DFT results

1. PbGaBO4 in Pnma: hybrid DFT (HSE06) calculated largest spacing between adjacent energy levels near the Fermi level 4.303 eV, calculated E_LUMO − E_HOMO 4.303 eV
2. 21R-SiC in R3m, Bi substituting for Si (site 2 of 7), 4.76% Bi: r2SCAN+D4 (remark: doubtful: the cell isn't fully relaxed) calculated largest spacing between adjacent energy levels near the Fermi level 1.834 eV, calculated E_LUMO − E_HOMO 0.000 eV; vs observed: undoped SiC (21R, R3m): band gap 2.86 eV (exciton energy gap, at 4.2 or 6 K)
3. AlGaS2Se in Cm, neutral Ga antisite on the Al site (Ga_{Al}), 30-atom host supercell: DFT (PBEsol) calculated largest spacing between adjacent energy levels near the Fermi level 1.625 eV, calculated E_LUMO − E_HOMO 1.625 eV
4. tetragonal InTe: hybrid DFT (HSE06) (remark: doubtful) calculated largest spacing between adjacent energy levels near the Fermi level 0.292 eV, calculated E_LUMO − E_HOMO 0.292 eV; vs observed: band gap 0.22 eV (polycrystal, optical absorption)
5. Ga5P4Sb in R3m, As-on-P substitution (As_{P}) (site 2 of 4), sublattice concentration 1/16: HSEsol calculated largest spacing between adjacent energy levels near the Fermi level 0.576 eV, calculated E_LUMO − E_HOMO 0.576 eV
6. ThCdNAs in R-3m, neutral As vacancy, 32-atom cell: hybrid DFT (HSE06) (remark: doubtful) calculated largest spacing between adjacent energy levels near the Fermi level 0.477 eV, net spin magnetic moment per cell 0.500 μB, maximum atom-resolved spin moment 0.045 μB
7. AsIn2P in P1: HISS calculated largest spacing between adjacent energy levels near the Fermi level 1.185 eV, calculated E_LUMO − E_HOMO 1.185 eV
8. F4PdSr in I4/mcm, K-on-Sr substitution (K_{Sr}), sublattice concentration 1/4: N12 calculated largest spacing between adjacent energy levels near the Fermi level 1.303 eV, calculated E_LUMO − E_HOMO 0.000 eV
9. K2ScBiTe4 in P2/m, Pb substituting for Bi, 1 in 4: hybrid DFT (HSE06) calculated largest spacing between adjacent energy levels near the Fermi level 1.986 eV
10. BeNaP in P-6m2, Al-on-Be substitution (Al_{Be}), 12.5% Al-doped: DFT (r2SCAN) (remark: doubtful: the cells may be in different spin or electronic states, so their differences needn't come from the stated change) calculated largest spacing between adjacent energy levels near the Fermi level 0.644 eV
11. CdHg2Se6Zn3 in Pmm2, neutral vacancy on the Hg sublattice (V_{Hg}) (site 2 of 2), 24-atom host supercell: hybrid DFT (HSE06) (remark: doubtful: the run may have ended in a false, metastable or unconverged electronic or spin state) calculated largest spacing between adjacent energy levels near the Fermi level 1.301 eV, calculated E_LUMO − E_HOMO 0.000 eV
12. ZnTe in F-43m, Be substituting for Zn, 1 in 16: hybrid DFT (HSE06) calculated largest spacing between adjacent energy levels near the Fermi level 2.280 eV, calculated E_LUMO − E_HOMO 2.280 eV; vs observed: undoped ZnTe (F-43m): band gap 2.39 eV (2 K)